compound & symmetry & case & theory & remark & result & experiment \\
\hline
orthorhombic PuTe$_3$ & #63 & - & r2SCAN+rVV10 & the magnetic order is undecided & net magnetic moment 1.21 μB per atom & - \\
monoclinic Nb$_5$In & #12 & (11$\bar{1}$) facet & r2SCAN & - & work function 3.56 eV & - \\
hexagonal Ni$_2$Si & - & - & r2SCAN & - & formation energy -0.48 eV per atom & Ni2Si (Pnma): formation enthalpy = -141 kJ/mol (thermochemical value of Oelsen and Samson-Himmelstjerna) \\
trigonal NaNiIO$_6$ & #149 & - & r2SCAN+U+rVV10, without spin-orbit coupling, at 300 K & - & density-of-states mass of the electrons 6.22 mₑ; density-of-states mass of the holes 12.32 mₑ & - \\
tetragonal Zn$_2$GeS$_4$ & #82 & (001) facet & r2SCAN & - & surface energy 0.61 J/m² & - \\
monoclinic Ca$_2$GaSnN & #11 & - & r2SCAN & - & density 4.37 g/cm³; energy above competing phases 80 meV/atom; cohesive energy 3.74 eV/atom; states at Fermi level 0.21 per eV per atom & - \\
tetragonal Ti$_3$Co$_4$Cu & #123 & - & r2SCAN & - & volume 12.7 Å³ per atom & - \\
monoclinic Al$_2$Te$_3$ & #9 & - & HSE06 & - & calculated least direct gap 2.25 eV; calculated band gap with spin-orbit coupling 1.99 eV & Al2Te3 (hexagonal, P63mc): band gap = 2.3 eV; Al2Te3 (phase not stated): band gap = 2.4 eV \\